Calculated properties

monoclinic magnesium antimonate (MgSb$_2$O$_6$) (space group C2/m, #12)
functional: DFT-LDA
formation energy from the elements: -1.6 eV atom⁻¹
measured: MgSb2O6 (bystromite (tetragonal), P42/mnm): formation enthalpy = -1743 kJ/mol, or -2.007 eV/atom (powder, 298.15 K, high-temperature oxide melt solution calorimetry)

rhombohedral ordered HgSe$_{0.75}$Te$_{0.25}$ (space group R3m, #160)
functional: r²SCAN+SOC
formation energy from the elements: -0.3 eV atom⁻¹

orthorhombic GeAl$_2$O$_4$ (space group Ama2, #40)
functional: r²SCAN+rVV10
formation energy from the elements: -2.6 eV atom⁻¹

orthorhombic Fr$_2$ZnTe$_2$ (space group Ibam, #72)
functional: r²SCAN
formation energy from the elements: -1.0 eV atom⁻¹